Calculated properties

crystal	symmetry	system	functional	remark	result	measured
BiVC2	P63mc	-	PBE+D3(BJ)	-	lattice constant a 3.348 angstrom; c 13.62 angstrom; crystallographic density D_x 7.131 g cm⁻³; ⟨d_NN⟩ 2.018 angstrom; mean interlayer spacing ⟨d⟩ 6.811 angstrom	-
GaAl2N3	Cm	neutral H interstitial, 24-atom cell, from the pure elements	r2SCAN+D3(BJ)	doubtful: it includes the strain energy of another functional's geometry	formation enthalpy 3.31 eV	-
CuCoSi4(11-20) surface	R-3m, #166	3.8 Å film	PBEsol	-	vacuum work function 4.61 eV	-
romarchite (SnO)	-	-	PBEsol+D3(BJ)	-	cell volume per atom 16.1 Å^3/atom	volume = 17.48 Å³/atom (diffraction)
rutile TiO2(110) surface	-	9.7 Å film	PET-MAD-S 1.6+D3(BJ) (machine-learned potential)	-	specific surface energy 1.24 J/m2	TiO2 (rutile, P42/mnm): mean surface energy = 2.2 J/m² (anhydrous surface)
sapphire (Al2O3)	-	-	PBEsol	-	lattice constant a 4.774 angstrom; c 13.02 angstrom; crystallographic density D_x 3.955 g cm⁻³; ⟨d_NN⟩ 1.861 angstrom; mean separation ⟨d⟩ between aluminum and its 6 closest neighbors 1.918 angstrom	a = 4.759, c = 12.991 Å (diffraction), density = 3.9 g/cm³ (Dupont fibre)
NaAgP4Bi2Se12	P1, #1	-	r2SCAN+rVV10	-	CBM effective mass 1.03 mₑ	-
PbSrCl4	-	(11-20) film, about 8 Å thick ({110} on the underlying cubic axes), with Ca for the outermost Pb	LDA	-	IP 6.10 eV	-
Ba2PbTiO6	Cm	neutral Ba vacancy, 30-atom cell	PBE	-	mean outward relaxation of the nearest neighbours around the defect 0.119 angstrom; maximum host-atom displacement 0.204 angstrom	-
NbScO4(001) surface	I41/a, #88	8.0 Å film	PBE	-	⟨d_NN⟩ 1.914 angstrom; vertical distance between the film's topmost and bottommost nuclei 7.179 angstrom; shortest interatomic contact 1.856 angstrom	-
CuAl	P4/mmm, #123	neutral point defect V_Cu, 32-atom cell, Al-rich	r2SCAN+rVV10	-	formation enthalpy -0.11 eV	-
fergusonite NbLaO4	C2/c, #15	-	HSE06@PBE	-	calculated largest E_g near the Fermi energy 6.184 eV; calculated gap between the highest occupied and lowest unoccupied levels 6.184 eV	optical gap = 4.35 eV (from a fit that allows for excitons, at an unstated temperature, by diffuse reflectance, on a powder)
ordered Ta0.5Nb0.5N(11-20) surface	P-6m2, #187	8.9 Å film	PBEsol	-	density of electronic states g(E) within roughly 0.2 eV on either side of the Fermi level 0.365 states/eV per atom	-
PtPd2Cs2S4	Fmmm, #69	-	PBEsol	-	ΔE_f -0.80 eV/atom	-
cotunnite-type CaH2(010) surface	Pnma, #62	3.6 Å film	HSE06@PBE	-	calculated E_g 4.85 eV	-
Ga3P2As	Cm, #8	point defect Hg_Ga (site 6 of 6), 5.56% Hg	PBE	-	lattice constant a 13.14 angstrom; b 3.956 angstrom; c 11.24 angstrom; mean dopant-site bond length (CN = 4) 2.530 angstrom; volume change per atom 1.090 %	-
ordered GaTe0.5Se0.5	-	sheet	PBEsol	doubtful	electron affinity χ 3.83 eV	-
BaNa4S2I2	P4/mmm, #123	-	SCAN	doubtful: it includes the strain energy of another functional's geometry	ΔE_f -1.54 eV/atom	-
Al2In2AsSb3	Amm2, #38	-	PBEsol	-	ΔE_f -0.11 eV/atom	-
Bi2MnTe4	R-3m, #166	sheet, 1 layer	PBE+D3(BJ)	-	harmonic mean of the directional hole effective masses 0.407 mₑ; largest local spin magnetic moment μ_spin 4.171 μ_B	-
KF(110) surface	Fm-3m, #225	5.6 Å film	PBEsol	-	IP 5.47 eV	KF (Fm-3m): ionisation energy = 10.44 eV (photoelectric threshold)
gray As	R-3m	-	PBE+D3(BJ)	-	lattice constant a 3.787 angstrom; c 10.10 angstrom	a = 3.76, c = 10.548 Å (trigonal)
Ni3CoB2	Fmm2, #42	-	PBEsol	-	ΔE_f -0.33 eV/atom	-
Ga2BAsSb2	Imm2, #44	-	PBEsol	-	lattice constant a 3.958 angstrom; b 12.06 angstrom; c 5.724 angstrom; crystallographic density D_x 5.698 g cm⁻³; ⟨d_NN⟩ 2.327 angstrom; shortest interatomic contact 2.256 angstrom	-